Computed values

When cubic RhSbS (space group P2₁3) is calculated with DD-r²SCANH with spin-orbit coupling, the calculated Eg is 1.29 eV.
We ran r2SCAN on rhombohedral Rb₂BaOsO₆ (space group R3̄) and found that its ΔHf is -1.79 eV/atom.
When pyrite-type PbO₂ is calculated with r2SCAN, the mass density is 10.28 g/cm^3, the formation energy with respect to competing phases is 35 meV/atom, the atomization energy per atom is 3.76 eV/atom and the Fermi-level density of states is 0.04 per eV per atom. Experiment gives PbO2 (P42/mnm) a density of 9.37 g/cm³ (298 K) and a cohesive energy of 970.7 kJ/mol (standard enthalpy of atomisation at 298 K).
When monoclinic Ca₄Al₂Si₂O₁₁ (space group C2/c) is calculated with r²SCAN+rVV10, the net magnetization is 0.00 Bohr magnetons per atom.
When rock-salt CaTe (space group Fm3̄m) (temperature: 300) is calculated with r2SCAN, the r2SCAN-BTE phonon thermal conductivity at 300 K, maximised over all directions is 10.03 W m-1 K-1, the isotopically pure average lattice thermal conductivity at 300 K (r2SCAN, BTE) is 10.43 W m-1 K-1, the 4ph scattering rate Γ_4ph normalised by the total rate for heat-carrying modes at 300 K (BTE with r2SCAN force constants) is 13.2 %, the phonon mean free path at 50% cumulative lattice thermal conductivity at 300 K (BTE, r2SCAN) is 49.1 nm, the κ_lat along the a axis at 300 K from the phonon Boltzmann equation in r2SCAN is 10.03 W m-1 K-1 and the b-axis lattice thermal conductivity at 300 K from the Boltzmann transport equation with r2SCAN is 10.03 W m-1 K-1.
When orthorhombic La₂NiP (space group Cmcm) is calculated with r2SCAN, the r2SCAN square-wire resistivity ρ (w = 8 nm, T = 300 K, any SOC correction included) is 56.9 μΩ-cm, the Drude relaxation time at 300 K (r2SCAN, with any spin-orbit correction) is 10.1 fs, the Ziman resistivity ρe-ph at T = 77 K (r²SCAN plus SOC correction, if any) is 14.60 μΩ-cm, the Drude plasma energy at the r2SCAN level, with any correction for the spin-orbit interaction is 2.61 eV, the temperature coefficient of the phonon-limited resistivity at 300 K (r2SCAN, with any spin-orbit correction) is 0.347 % per K and the maximum-to-minimum directional resistivity ratio from r2SCAN with any spin-orbit coupling correction is 13.37.
We ran r2SCAN on an orthorhombic Zn₃Sn₂O₇(001) slab (space group Cmc2₁) (remark: may be polar) and found that its E_surf is 1.50 J/m^2.
When tetragonal Ba₄SrO₅ (space group I4/m) is calculated with HSE06, the calculated Eg is 3.47 eV.
We ran r2SCAN on hexagonal Ce₂Fe₁₂P₇ (space group P6̄) and found that its average volume per atom is 12.5 Å^3/atom.
When rock-salt YAs (space group Fm-3m) is calculated with PBEsol, the average volume per atom is 23.7 Å^3/atom. When it is measured, the volume is 24.21 Å³/atom (diffraction).
We ran r²SCAN+rVV10 on monoclinic Ag₂In₂GeS₆ (space group Cc) and found that its mass density is 4.67 g/cm^3, its formation energy with respect to competing phases is -1 meV/atom and its atomization energy per atom is 3.63 eV/atom. Measurements on it find a density of 4.6604 g/cm³ (monoclinic, calculated from X-ray cell, X-ray diffraction).
When tetragonal Ag₂HgGeS₄ (space group I4̄2m) is calculated with r²SCAN+rVV10, the mass density is 5.63 g/cm^3, the formation energy with respect to competing phases is 11 meV/atom and the atomization energy per atom is 3.21 eV/atom. When Ag2HgGeS4 (orthorhombic) is measured, the density is 5.629 g/cm³ (calculated from X-ray cell).